Simulation summary

With r²SCAN, we obtain for Mn7AsP3 (P-6m2) a volume of 13.1 Å³/atom. Calculations on InGaSe2 (P3m1) with PET-OMat-S+D3(BJ) (machine-learned potential) yield a volume of 26.9 Å³/atom. With SevenNet-l3i5+D3(BJ) (machine-learned potential), we obtain for CsSnS3 (P-1) (remark: doubtful: it relaxed to a cell whose proportions differ from the given one's by over 8%) a volume of 31.5 Å³/atom. With HSE, we obtain for La2Os4GaCu3C2 (I4mm) a volume of 15.5 Å³/atom. Calculations on RhNiCuZn (F-43m) with GGA-PBEsol yield a volume of 12.1 Å³/atom. Calculations on ZrIr2 (I41/amd) with r²SCAN yield a volume of 16.2 Å³/atom. In experiments on ZrIr2 (Fd-3m), the volume is 16.61 Å³/atom (diffraction). With GGA-PBEsol, we obtain for BeCdSe2 (Pna21) a volume of 21.7 Å³/atom. With SevenNet-0 (machine-learned potential), we obtain for ζ-V4C3 a volume of 9.9 Å³/atom. With r²SCAN, we obtain for Rh5Ge3 (Pbam) a volume of 14.2 Å³/atom. Calculations on Y4Hf2AsP5 (C2/m) with r²SCAN yield a volume of 21.1 Å³/atom. Calculations on Hg2Zn3Se3Te2 (Cm) with Stillinger-Weber (force field) yield a volume of 27.0 Å³/atom. Calculations on Zr2CoGe (P21/m) with MACE-MPA-0 (machine-learned potential) yield a volume of 18.0 Å³/atom. With GGA-PBEsol, we obtain for Y2ScAlO6 (P21/c) a volume of 11.1 Å³/atom. With GGA-PBEsol, we obtain for Ca2Ti2S3O3 (Fmm2) a volume of 15.6 Å³/atom. With rev-vdW-DF2, we obtain for In3GaTe3Se (Pm) a volume of 33.3 Å³/atom. Calculations on Pt4Sn (Imma) with PET-MAD-S 1.6 (machine-learned potential) yield a volume of 16.4 Å³/atom. With r²SCAN+SOC, we obtain for TaW2Mo (F-43m) a volume of 16.2 Å³/atom. Calculations on Rb4I7Cl (Amm2) with HSE yield a volume of 54.1 Å³/atom. Calculations on WPd2Pt6 (Immm) with PET-OMAD-S (machine-learned potential) yield a volume of 14.9 Å³/atom. Calculations on Ge3SiC2 (P1) with GGA-PBEsol yield a volume of 14.6 Å³/atom. Calculations on CrRh3 (Pm-3m) with r²SCAN yield a volume of 13.6 Å³/atom. With rev-vdW-DF2, we obtain for W3S5Te (Cm) a volume of 19.4 Å³/atom. Calculations on InGa2Al2P3Sb2 (C2) with r²SCAN yield a volume of 24.7 Å³/atom. With GGA-PBEsol, we obtain for BaAgAl2 (C2/m) a volume of 25.9 Å³/atom.